{"compound": "W6GeSi2", "space_group": "P-62m", "method": "PET-OMat-S (machine-learned potential)", "volume [Å³ per atom]": 15}
{"compound": "Al₂As₃In₃Sb₂", "space_group": "R3m, No. 160", "system": "under uniaxial strain of +1% in the [11̄00] direction", "method": "r²SCAN0+SOC", "volume [Å³ per atom]": 28}
{"compound": "RbCuO", "space_group": "Cmcm", "method": "HSE12s", "volume [Å³ per atom]": 24, "expt.": "RbCuO (I4/m): volume 22.12 Å³/atom (diffraction)"}
{"compound": "intermetallic W₃Fe₅", "space_group": "P4/mmm, No. 123", "system": "under 3 GPa pressure", "method": "MACE-MPA-0 (machine-learned potential)", "volume [Å³ per atom]": 13}
{"compound": "titanium carbide Ti₄C₅", "space_group": "I4/m, No. 87", "method": "r²SCAN+SOC", "volume [Å³ per atom]": 11}
{"compound": "intermetallic ZrTa₂", "space_group": "Fd3̄m, No. 227", "method": "SCAN", "volume [Å³ per atom]": 20}
{"compound": "rubidium potassium gold antimonide Rb₂KAu₃Sb₂", "space_group": "R3̄m, No. 166", "system": "under 2 GPa pressure", "method": "r²SCAN-L", "volume [Å³ per atom]": 30}
{"compound": "MoNbS₃Se", "space_group": "P3m1, No. 156", "method": "GFN1-xTB (tight binding)", "remark": "doubtful: it relaxed to a cell whose proportions differ from the given one's by over 8%", "volume [Å³ per atom]": 17}
{"compound": "double perovskite Sr2AlTaO6", "space_group": "Fm-3m", "method": "Hartree-Fock", "volume [Å³ per atom]": 12}
{"compound": "Al₃As₅B₂", "space_group": "Imm2, No. 44", "method": "r²SCAN", "volume [Å³ per atom]": 19}
{"compound": "Ga₂Se₃TeTl₂", "space_group": "R3m, No. 160", "method": "HSE06+D3(BJ)", "volume [Å³ per atom]": 28}
{"compound": "lithium mercury bromide LiHgBr₃", "space_group": "C2/m, No. 12", "method": "HSE06+D3(BJ)", "volume [Å³ per atom]": 28}